Simulation summary

Experiment gives Na2O2 (P-62m) a volume of 12.40 Å³/atom (diffraction).
Task: estimate the DFT (PBE) result for Na2O2 (space group P-62m).
Answer: volume per atom 12.8 Å^3/atom

Experimentally, TiCo2Si (Fm-3m) has a formation enthalpy of -245 kJ/mol (give or take 0.018, at 298 K, by direct synthesis calorimetry).
Q: What does LAK give for full-Heusler TiCo2Si?
A: The enthalpy of formation is -0.54 eV per atom.

When HgTe (F-43m) is measured, the volume is 33.50 Å³/atom (diffraction).
Task: estimate the rev-vdW-DF2 result for mercuric telluride (space group F-43m).
Answer: volume per atom 35.8 Å^3/atom

As measured, Bi3(TeO6)(BO3) (P63) has a = 8.751, c = 5.898 Å (293 K, diffraction).
Task: estimate the DFT (r2SCAN) result for Bi3(TeO6)(BO3) (space group P63).
Answer: unit cell dimension a 8.798 Å and unit cell dimension c 5.870 Å